Compound & Space group & Case & measured & Theory & Remark & Result \\
\hline
AsSI & P2$_1$/m & - & - & HSE06+D3 & - & calculated band gap 1.99 eV \\
Ba$_4$SbICl$_4$ & Cm & - & - & PBEsol & - & static dielectric constant 9.7 \\
ClLuO$_{4}$Sb$_{2}$ & P4/mmm & +2.4% biaxial strain in the (100) plane & - & MS0 & - & volume 15.8 Å³/atom \\
ZrRu$_2$TaN$_4$ & P2/m & - & - & HSE06 & - & density of states within about 0.2 eV of the Fermi level 0.291 states/eV per atom \\
tungstenite (WS$_2$) & P6$_3$/mmc & - & highest zone-centre phonon 438.3 cm⁻¹ (powder, 300 K, infrared reflectance) & MACE-MPA-0+D3(BJ) (machine-learned potential) & without LO-TO splitting & highest zone-center phonon frequency 440 cm-1 \\
TiNb$_2$WN$_4$ & P3m1 & - & - & PBEsol & - & density of states within about 0.2 eV of the Fermi level 0.286 states/eV per atom; shear modulus (Hill average) 221.4 GPa; Young's modulus (Hill average) 544.8 GPa; elastic constant C11 613.0 GPa; elastic constant C12 218.5 GPa; elastic constant C13 149.2 GPa \\
MoRu$_4$Co & R3 & - & - & PBEsol & - & lowest optical phonon at the zone centre (negative if imaginary) 153.4 cm⁻¹ \\
ZrVCu & Imma & - & - & HSE06 & doubtful: a missing or small moment may come from starting with too little spin, or none & density of states within about 0.2 eV of the Fermi level 1.118 states/eV per atom \\
InGaNAs & Pm & - & - & PBEsol & without LO-TO splitting & highest zone-center phonon frequency 526 cm-1 \\
IrPdCuAl & F$\bar{4}$3m & - & - & SCAN & - & density of states within about 0.2 eV of the Fermi level 0.361 states/eV per atom; mean Fermi velocity 5.765 10⁵ m/s \\
Sr2ScTaO6 & I4/m & - & - & PBEsol & - & static dielectric constant 38.1 \\
pyrite-type ZnS$_2$ & - & - & - & PBEsol & - & formation energy -0.44 eV/atom \\
LiGePSe & R3m & - & - & PBEsol & - & lowest optical phonon at the zone centre (negative if imaginary) 54.64 cm⁻¹ \\
LaAu$_2$ZnGa & I$\bar{4}$m2 & with the lattice vectors of SrAu$_2$ZnGa & - & r2SCAN & - & density of states within about 0.2 eV of the Fermi level 0.621 states/eV per atom; Drude plasma energy (mean over directions) 5.162 eV; Drude plasma energy (in the basal plane) 5.620 eV; Drude plasma energy (along c) 4.096 eV; resistivity times mean free path, ρλ (mean over directions) 11.40 10⁻¹⁶ Ω m²; resistivity times mean free path, ρλ (in the basal plane) 9.396 10⁻¹⁶ Ω m² \\
AgAlSiSe$_4$ & I$\bar{4}$ & - & - & r2SCAN & - & density 4.588 g/cm³; mean distance to the nearest neighbour 2.361 Å; lattice constant a 5.822 Å; lattice constant c 10.23 Å; mean distance from the Se site to its 3 nearest neighbours 2.455 Å \\
MgY3O & Pm-3m & on the lattice of MgSc3O & - & r2SCAN+rVV10 & - & density of states within about 0.2 eV of the Fermi level 0.504 states/eV per atom \\
Mg$_3$Ca & Fm$\bar{3}$m & with the lattice vectors of Mg$_3$La & - & HSE06 & - & calculated band gap 0.00 eV \\
InGaO$_3$ & Cmc2$_1$ & [100] axis strained uniaxially by +0.75% & unstrained InGaO3 (β-Ga2O3 type, C2/m): band gap 3.3 eV (approximate) & LDA & - & calculated smallest direct gap 1.589 eV \\
MgAl$_2$O$_4$ spinel & - & - & - & GAM & - & calculated band gap 5.30 eV \\
Rb2PtTe2 & Immm & - & - & PBEsol on HSE06 bands+SOC & - & electron mobility at 300 K (mean over directions) 28.59 cm²/(V s) \\
BaCu$_2$P$_4$ & I4/mmm & - & - & HSE06 & - & calculated band gap 0.00 eV \\
NS2O & P-1 & - & - & HSE06+D3(BJ) & - & calculated band gap 3.03 eV \\
ReMoB$_2$ & Amm2 & with the lattice vectors of ReCrB$_2$ & - & PET-OMat-S (machine-learned potential) & - & lowest optical phonon at the zone centre (negative if imaginary) 208.1 cm⁻¹ \\
TiNbMo$_4$ & F$\bar{4}$3m & - & - & HSE06 & - & bulk modulus 232 GPa \\
Sr$_2$Ir$_2$AlSi & P4mm & -4.5% (001) biaxial strain & - & HSE06 & - & volume 24.0 Å³/atom \\
MgLa$_2$Y & P4mm & +1.6% (001) biaxial strain & - & MACE-MPA-0 (machine-learned potential) & without LO-TO splitting & highest zone-center phonon frequency 200 cm-1 \\
Ag2CdSnBr6 & R3 & - & - & PBEsol & - & volume 28.2 Å³/atom \\
KRbCaZn2Se4 & Cm & - & - & AM05 & doubtful & hole mass (harmonic mean over directions) 0.762 m_e \\
ordered LiBa$_{0.5}$Ca$_{0.5}$Sb$_{0.5}$As$_{0.5}$ & C2/m & - & - & SCAN+rVV10 & doubtful: it includes the strain energy of another functional's geometry & formation energy -1.11 eV/atom \\
Cu$_2$Bi$_2$O$_2$SSe & P4mm & - & BiCuOS0.5Se0.5 (alloy, P4/nmm): band gap 0.89 eV (infrared diffuse reflectance) & mTASK & - & calculated smallest direct gap 1.275 eV \\
LaYAl$_2$In$_2$ & P$\bar{3}$m1 & - & - & HSE06 & - & density of states within about 0.2 eV of the Fermi level 0.398 states/eV per atom \\
YLuNb$_2$O$_8$ & Cm & - & - & PBEsol & - & formation energy -3.14 eV/atom \\